| Formula | Space group | Method | Formation energy [eV atom⁻¹] | lab value |
|---|---|---|---|---|
| PbCdTe2 | P212121 | r2SCAN+rVV10 | -0.43 | - |
| rubidium polyphosphate | Cc | hybrid DFT (HSE06) | -2.35 | RbPO3 (P21/c): formation enthalpy = -1237 kJ/mol, or -2.565 eV/atom (298.15 K, National Bureau of Standards evaluation of decomposition pressures) |
| Th2SbTe | Fm-3m | DFT (r2SCAN) | -1.12 | - |
| Cd2PdO4 | Pbam | DFT (r2SCAN) | -0.98 | - |
| Hf5CoBi3 | P63/mcm | DFT (r2SCAN) | -0.20 | - |
| Mn5Ir4Pd | P4/mmm | DFT-PBE | -0.30 | - |
| CeIn | Pm-3m | DFT (r2SCAN) | -0.54 | - |
| K3BeF5 | I4/mcm | DFT (r2SCAN) | -3.24 | - |